Benchmark for 3R delafossite YCuO2

### Lattice constant a
| source | value | notes |
|---|---|---|
| PBEsol | 3.512 Å | calculated |
| PBE | 3.552 Å | calculated |
| r2SCAN | 3.531 Å | calculated |
| HSE06 | 3.522 Å | calculated |
| measured | 3.533 Å | delafossite |
| measured | 3.53 Å | 3-layer polytype, powder |

### Lattice constant c
| source | value | notes |
|---|---|---|
| r2SCAN | 17.06 Å | calculated |
| PBEsol | 16.93 Å | calculated |
| PBE | 17.12 Å | calculated |
| HSE06 | 17.12 Å | calculated |
| measured | 17.136 Å | delafossite |